* Mg4ZnS5 (R-3m): hybrid DFT (HSE06) theoretical min. direct gap 3.328 eV
* tetragonal LaSeO (I4/mmm): DFT (r2SCAN) (remark: without LO-TO splitting) highest phonon wavenumber at q = 0 (without LO–TO splitting) 429 cm-1
* Hg3Se2Te (C2): PBE0-1/3+SOC theoretical Eg 1.66 eV
* MgAu2Al (P4/mmm): MACE-MPA-0 (machine-learned potential) C44 42.51 GPa, Hill-averaged Poisson ratio 0.377, isotropic aggregate VP 3.467 km s⁻¹, aggregate shear-wave velocity VS 1.543 km s⁻¹, θD from the mean sound velocity 201.5 K
* zinc blende cadmium telluride, sheared by +2.25% between the [001] and [110] axes: DFT (PBEsol) theoretical Eg 0.59 eV [measured: unstrained CdTe (cubic, F-43m): band gap = 1.45 eV]
* trigonal WMo3S6Te2 (P3m1), +2.4% (0001) biaxial strain: M05 theoretical Eg 1.21 eV
* SrFeN (P4/nmm): DFT (PBEsol) magnetic moment per atom 1.00 μ_B/atom
* Ag3Sb (Pmmn): HISS+SOC cell volume per atom 19.6 Å^3/atom [measured: volume = 19.03 Å³/atom (diffraction)]
* half-Heusler ScPtSb (F-43m): DFT (PBEsol) Hill-averaged Poisson ratio 0.297, isotropic aggregate VP 4.627 km s⁻¹, aggregate shear-wave velocity VS 2.487 km s⁻¹, θD from the mean sound velocity 299.9 K
* Sn4Se3Te (R-3m): r2SCAN+rVV10 enthalpy of formation -0.39 eV per atom
* monoclinic ordered ZrTe0.75S0.25 (Pm): DFT (r2SCAN) enthalpy of formation -1.14 eV per atom
* tetragonal Au3In (I4/mmm): hybrid DFT (HSE06) (remark: without LO-TO splitting) highest phonon wavenumber at q = 0 (without LO–TO splitting) 134 cm-1
* orthorhombic Ag2CdGeS2Te2 (Fmm2): hybrid DFT (HSE06) theoretical min. direct gap 0.661 eV
* cubic Au3Rh (Pm-3m): SCAN (remark: doubtful) mean density of states in a window of roughly ±0.2 eV centred on EF 0.896 states/eV per atom
* BaTiAsPS8 (P3): hybrid DFT (HSE06) (remark: doubtful) CBM effective mass 2.20 m_e
* orthorhombic LaZnInGa2 (Imm2): hybrid DFT (HSE06) mean density of states in a window of roughly ±0.2 eV centred on EF 0.192 states/eV per atom
* orthorhombic HfTiC (Pmn2_1): PET-OMat-S (machine-learned potential) lowest Γ-point phonon frequency excluding acoustic modes (imaginary reported as negative) 65.29 cm-1
* rhombohedral ordered Mg0.6Hg0.4O (R-3m): DFT (PBEsol) enthalpy of formation -1.71 eV per atom
* AlSiTe3 (P-31m): r2SCAN+rVV10 cell volume per atom 29.2 Å^3/atom
* tetragonal ZrGeSb (P4/nmm): r2SCAN+SOC cell volume per atom 21.2 Å^3/atom
* orthorhombic La3Bi2Se (Immm), at the lattice parameters of La3Bi2Te: DFT (r2SCAN) average nearest-neighbour interatomic distance 3.270 Å, mean distance d_avg of the 6 nearest atoms from the Se site 3.259 Å
* tetragonal titanium diantimonide (TiSb2) (P4/nmm): HISS theoretical Eg 0.00 eV
* hexagonal Mg2RuSn (P6_3/mmc): MACE-MPA-0 (machine-learned potential) G_Hill 30.32 GPa, VRH-averaged elastic modulus E 80.30 GPa, C11 139.4 GPa, C12 102.9 GPa, C13 24.41 GPa, C33 124.7 GPa
* orthorhombic Cs2Li4BiSb (Pmm2): r2SCAN+D3(BJ) (remark: doubtful) low-frequency dielectric constant 10.3
* monoclinic RbCsI2S6 (Pm): DFT (PBEsol) (remark: doubtful: the gap is so narrow that the bands may be inverted) direction-averaged hole mass mh (harmonic mean) 0.511 m_e
* tetragonal magnesium oxide (MgO) (P4_2/mnm): DD-PBE0 theoretical Eg 6.70 eV [measured: MgO (magnesia, Fm-3m): band gap = 7.8 eV]
* CuPtAl2 (Pmmm): DFT (PBEsol) (remark: without LO-TO splitting) highest phonon wavenumber at q = 0 (without LO–TO splitting) 369 cm-1
* tetragonal HfTiNbSn (P4mm): hybrid DFT (HSE06) (remark: without LO-TO splitting) highest phonon wavenumber at q = 0 (without LO–TO splitting) 259 cm-1
* trigonal BaMgZn2Al2 (P-3m1): DFT (PBEsol) intrinsic resistivity at 300 K 30.3 μΩ-cm
* orthorhombic HfPtSi (Imm2): DFT (r2SCAN) enthalpy of formation -1.11 eV per atom
* monoclinic HfTi3Ru2Pt2Sb4 (C2): DFT (r2SCAN) enthalpy of formation -0.87 eV per atom
* 1T-TiSe2 (P-3m1), +2.4% uniaxial strain along [11-20]: HSE06+D3(BJ) theoretical Eg 0.00 eV [measured: unstrained TiSe2 (P-3m1): band gap = 0.07 eV]